| Compound | Symmetry | System | Functional | Calculated minimum direct energy gap [eV] | experiment |
|---|---|---|---|---|---|
| GaAl2PAs2 | P3m1, no. 156 | - | DFT (PBEsol) | 1.327 | - |
| Al3As2Sb | P3m1 | - | DFT-LDA | 0.532 | - |
| chalcopyrite CuGaSe2 | I-42d, no. 122 | (110) facet, 10.0 Å thick layer | HSE06+D3(BJ) | 1.905 | bulk CuGaSe2 (I-42d): band gap = 1.69 eV (295 K, E0(A) transition) |
| SnPt2S6 | P-31m | sheet, 1 layer | HSE06@PBE | 2.916 | - |
| BaCdAsF | P4/nmm, no. 129 | - | WC | 0.898 | - |
| ordered CdSe0.5Te0.5 | P3m1, no. 156 | (11-20) facet, 9.1 Å thick layer | HSE06@PBE | 2.102 | - |
| Mg2SnO4 | Pbam | (010) surface, 4.9 Å film | DFT (PBEsol) | 3.211 | - |
| beta-NaFeO2-type MgSiN2 | - | (010) facet, 12.9 Å thick layer | HSE06@PBE | 4.561 | MgSiN2 (Pna21): smallest direct gap = 6.35 eV (film, optical transmittance) |
| trirutile ZnSb2O6 | - | (001) facet, 4.7 Å thick layer | DFT (PBEsol) | 1.353 | bulk ZnSb2O6 (P42/mnm): band gap = 3.35 eV (powder, UV-vis diffuse reflectance) |
| TaNbO5 | P21/m, no. 11 | (010) facet, 7.7 Å thick layer | HSE06@PBE | 5.041 | - |
| anticotunnite Na2S | - | (001) facet, 16.6 Å thick layer | DFT (PBEsol) | 1.910 | - |
| BiCuSeO | P4/nmm, no. 129 | - | HSEsol | 1.115 | - |
| SnSi3 | R3m | (11-20) surface, 4.1 Å film, hydrogen-capped | DFT (PBE) | 2.023 | - |
| SiO2 | Cc | (010) surface, 4.4 Å film | HSE06@PBE | 7.402 | bulk SiO2 (P42/mnm): optical gap = 8.75 eV (single crystal, 290 K, optical absorption threshold) |
| CaMg2I6 | C2/m, no. 12 | freestanding sheet, thickness of 2 layers | PBE+D3(BJ) | 3.631 | - |
| ordered Hf0.5Zr0.5O2 | I41/a, no. 88 | (110) facet, 7.1 Å thick layer | DFT (PBEsol) | 3.562 | - |